According to GGA-PBE, Al3 As2 P1 in Cmc2_1 has an E_form of -0.53 eV per atom.
At the SevenNet-0 (machine-learned potential) level, a sheet of CuSnO2 in P4mm (1 layer) (remark: doubtful: it includes the strain energy of another functional's geometry) shows an E_form of -0.89 eV per atom.
According to PET-OMat-S (machine-learned potential), Hf2NbN3 (hafnium niobium nitride) in Immm has an E_form of -1.56 eV per atom.
At the PET-MAD-S 1.6 (machine-learned potential) level, L12 AgPt3 in Pm-3m shows an E_form of 0.01 eV per atom.
According to LDA, a two-dimensional crystal of TiCrCl6 (titanium chromium chloride) in R3 (1-layer slab) (remark: doubtful: it includes the strain energy of another functional's geometry) has an E_form of -1.56 eV per atom.
At the r²SCAN level, NbP in I41md shows an E_form of -1.11 eV per atom.
According to MACE-MPA-0+D3(BJ) (machine-learned potential), Ag2CO3 in P63/mmc has an E_form of -0.79 eV per atom. Experiment gives Ag2CO3 (P21/m) a formation enthalpy of -505.8 kJ/mol (powder, 298 K, standard thermochemical value).
At the PW91 level, Hf3 S4 Si4 Zr1 in I4mm (remark: doubtful: it includes the strain energy of another functional's geometry) shows an E_form of -1.15 eV per atom.